Calculated properties

Measurements on Ca2Ge (P63mc) find a volume of 31.39 Å³/atom (diffraction). Ca2Ge in Fm-3m was studied in PBEsol, where its V/N equals 30.0 Å^3/atom. When HfO2 (P21/c) is measured, the shear modulus is 109.2 GPa (powder, sonic resonance at room temperature). When HfO2 (monoclinic, P21/c) is measured, the Young's modulus is 240 GPa (298 K). t-HfO2 was studied in PBEsol, where its VRH shear modulus G equals 77.93 GPa, its VRH Young's modulus equals 207.8 GPa, its stiffness matrix element C11 equals 402.4 GPa, its stiffness matrix element C12 equals 244.9 GPa and its stiffness matrix element C13 equals 70.79 GPa. Within MACE-MPA-0 (machine-learned potential), YInGa2O6 in R3, No. 146 is found to have a lowest zone-center optical phonon frequency (negative if imaginary) of 136.8 cm-1. CdHgTe2 in P3m1, No. 156 was studied in PBEsol, where its V/N equals 34.2 Å^3/atom. Within PBE, RuNiCu in Fmm2, No. 42 (at 5 GPa) is found to have a longest Ru bond length in the first coordination shell of 3.085 Å and a volumetric strain of -2.374 %. Experimentally, TiO2 (anatase, I41/amd) has a smallest direct gap of 3.5 eV. TiO2 in P6222, No. 180 was studied in HSE06, where its calculated min. direct gap equals 5.147 eV. SmAsO4 in I41/a (-3.6% uniaxial strain along [100]) was studied in r2SCAN, where its V/N equals 12.2 Å^3/atom. SnGeS2 in Pmc21, No. 26 was studied in r2SCAN (remark: doubtful: it includes the strain energy of another functional's geometry), where its ΔE_f equals -0.37 eV atom⁻¹. Within PBEsol, a 2D form of NbRhS4 is found to have a conduction band minimum below the vacuum level of 5.59 eV. Pt2NCl in P42, No. 77 was studied in HSE06, where its calculated E_gap equals 0.00 eV. When unstrained WMoS4 (alloy, P63/mmc) is measured, the band gap is 1.4 eV (photoluminescence at ambient conditions). Within PBEsol, WMoS4 in P-3m1, No. 164 (-3% biaxial strain in the (0001) plane) is found to have a calculated E_gap of 0.82 eV. Within PBE, Sr2MnFeO6 in Fm-3m, No. 225 is found to have a total magnetic moment per atom of 0.70 μ_B/atom. TiCo2NiSi2 in Pmc21, No. 26 (+3% uniaxial strain along [100]) was studied in PBE, where its average DOS within approximately ±0.4 eV of the Fermi level equals 0.711 states/eV per atom. As measured, unstrained InAs (zincblende, F-43m) has a band gap of 0.35 eV (300 K). Within PBE, zinc-blende InAs in F-43m, No. 216 (+1.5% biaxial strain in the (110) plane) is found to have a calculated E_gap of 0.00 eV. Experimentally, ScN (Fm-3m) has a volume of 11.46 Å³/atom (diffraction). Within revPBE, rock-salt ScN in Fm-3m is found to have a V/N of 11.6 Å^3/atom. LaAlNb2O8 in C2 was studied in LDA, where its CBM effective mass equals 0.99 m0. orthorhombic LaTiO3 in Pnma, No. 62 was studied in LDA, where its average DOS within approximately ±0.4 eV of the Fermi level equals 0.411 states/eV per atom. Within PBEsol, La2AuGe3Si3 in Amm2, No. 38 (at 1 GPa) is found to have a longest Si bond length in the first coordination shell of 2.431 Å and a volumetric strain of -1.151 %. Within PBE, ZrTiSi2 in P21/m, No. 11 (+1% biaxial strain in the (100) plane) is found to have a V/N of 16.7 Å^3/atom. Within PBEsol, Cu2InAlO4 in P-3m1 is found to have a V/N of 11.8 Å^3/atom. Within PET-OMat-S (machine-learned potential), Fe2Pt3Pd3 in P4mm, No. 99 (-0.75% biaxial strain in the (001) plane) is found to have a strain energy of 1.131 meV atom⁻¹ and an average in-plane stress (tensile positive) of -1.660 GPa. Within r²SCAN+D3(BJ), TiF2Cl2 in Cmmm, No. 65 (+0.5% biaxial strain in the (010) plane) (remark: doubtful) is found to have a CBM effective mass of 1.52 m0. Within PBE, Sn7Ge in P-43m, No. 215 (-1.5% biaxial strain in the (110) plane) is found to have a V/N of 34.4 Å^3/atom. GeBiSb3Se7 in P3m1, No. 156 was studied in rVV10 (remark: without LO-TO splitting), where its highest optical phonon frequency at Γ equals 189 cm-1. Mo4S5Se3 in Pm, No. 6 (-1.6% biaxial strain in the (001) plane) was studied in PBE+D3(BJ), where its longest S bond length in the first coordination shell equals 2.396 Å and its lattice strain perpendicular to the (001) planes equals 0.611 %. Fe3Pb in Fm-3m, No. 225 was studied in r2SCAN (remark: without LO-TO splitting), where its highest optical phonon frequency at Γ equals 222 cm-1. Within WC, Bi2SbSe3 in P-3m1, No. 164 is found to have an average DOS within approximately ±0.2 eV of the Fermi level of 0.565 states/eV per atom. Within PBE, GeBiSbTe4 in P2 (+1.2% biaxial strain in the (001) plane) is found to have a longest Bi bond length in the first coordination shell of 3.500 Å and a lattice strain perpendicular to the (001) planes of -1.031 %. In2SeS in P-6m2, No. 187 (+2% biaxial strain in the (0001) plane) was studied in r²SCAN+D3(BJ), where its unit cell dimension a equals 4.025 Å, its c-axis lattice parameter equals 16.39 Å, its crystallographic density D_x equals 4.920 g/cm^3, its mean distance to the closest neighbouring atom equals 2.602 Å, its shortest Se–X distance (X in the first shell) equals 2.643 Å and its longest Se bond length in the first coordination shell equals 2.643 Å. TiV in P-6m2, No. 187 was studied in MS2, where its V/N equals 15.3 Å^3/atom. Within LDA, InBN2 in P3m1, No. 156 is found to have a hole effective mass m_h* harmonically averaged over directions of 0.393 m0. Within LDA, HgZn3S2Se2 in Pmm2 is found to have a hole effective mass m_h* harmonically averaged over directions of 0.172 m0.